Simulation summary

Crystal & Symmetry & Method & Volume [Å³ per atom] & measured \\
\hline
orthorhombic rubidium molybdate & Pnma & r²SCAN+rVV10 & 19.7 & Rb2MoO4 (C2/m): volume 20.24 Å³/atom (diffraction) \\
Lu$_2$SnTe$_4$ & C2/m & r²SCAN+rVV10 & 33.7 & - \\
MgNi$_4$B & P6/mmm & DFT (r2SCAN) & 11.4 & - \\
cubic perovskite potassium nickel trifluoride & - & DFT (PBE) & 13.4 & - \\
chromium germanium telluride & R-3 & DFT (PBE) & 31.4 & volume 27.36 Å³/atom (270 K, diffraction) \\
molybdenum monoboride & Pnma & DFT (r2SCAN) & 10.3 & MoB (I41/amd): volume 10.23 Å³/atom (diffraction) \\
Li$_2$MnCl$_4$ & C2/m & DFT (r2SCAN) & 19.9 & - \\
CeAs$_5$ & P2$_1$/m & DFT (r2SCAN) & 24.2 & - \\
NiTiS$_2$ & P-3m1 & DFT (r2SCAN) & 14.3 & - \\
ZnThN$_2$ & P4/nmm & DFT (r2SCAN) & 14.8 & - \\
RbAuF$_2$ & I4/mcm & DFT (r2SCAN) & 20.1 & - \\
Fe2(PO4)Cl & Fddd & r²SCAN+U & 13.4 & Fe2(PO4)Cl (C2/c): volume 13.54 Å³/atom (diffraction) \\